r²SCAN+U predicts that LiLa2FeO6 (R-3) has a u_rms,∥c(Li, 298 K) of 0.099 Å, a u_rms of Li perpendicular to c at 298 K of 0.103 Å, a u_rms,∥c(La, 298 K) of 0.074 Å, a u_rms of La perpendicular to c at 298 K of 0.078 Å, a u_rms,∥c(Fe, 298 K) of 0.057 Å and a u_rms of Fe perpendicular to c at 298 K of 0.059 Å.

DFT (r2SCAN) gives CaO (P63/mmc) a high-frequency edge of the phonon DOS of 569 cm^-1, a highest zone-center longitudinal optical phonon frequency of 569 cm^-1, an average phonon frequency ⟨ω⟩ of 301 cm^-1, a T_D derived from the average phonon frequency of 578 K, a width of the widest forbidden frequency range between phonon bands of 0 cm^-1 and a ZPE of 56.1 meV atom⁻¹. As measured, CaO (Fm-3m) has a zone-centre LO phonon of 577 cm⁻¹. As measured, CaO (lime, Fm-3m) has a Debye temperature of 654 K (from elastic constants).

PBEsol+SOC gives TiIrPtZn (I-4m2) an unscreened plasma frequency of 5.0 eV, a ⟨v_F²⟩^(1/2) of 0.65 ×10⁶ m/s, an electronic density of states N(E_F) for both spin directions of 0.33 per eV per atom, a λ_ep of 0.22, an electron-phonon coupling parameter for transport of 0.23 and a λ_tr-weighted median phonon energy of 16 meV.

PBEsol+SOC gives Hf5Ge3 (P63/mcm) a ρ(300 K) of 39 micro-ohm cm. In experiments on Hf5Ge3 (P63/mcm), the resistivity is 190 μΩ cm (polycrystal, 293 K, four-probe).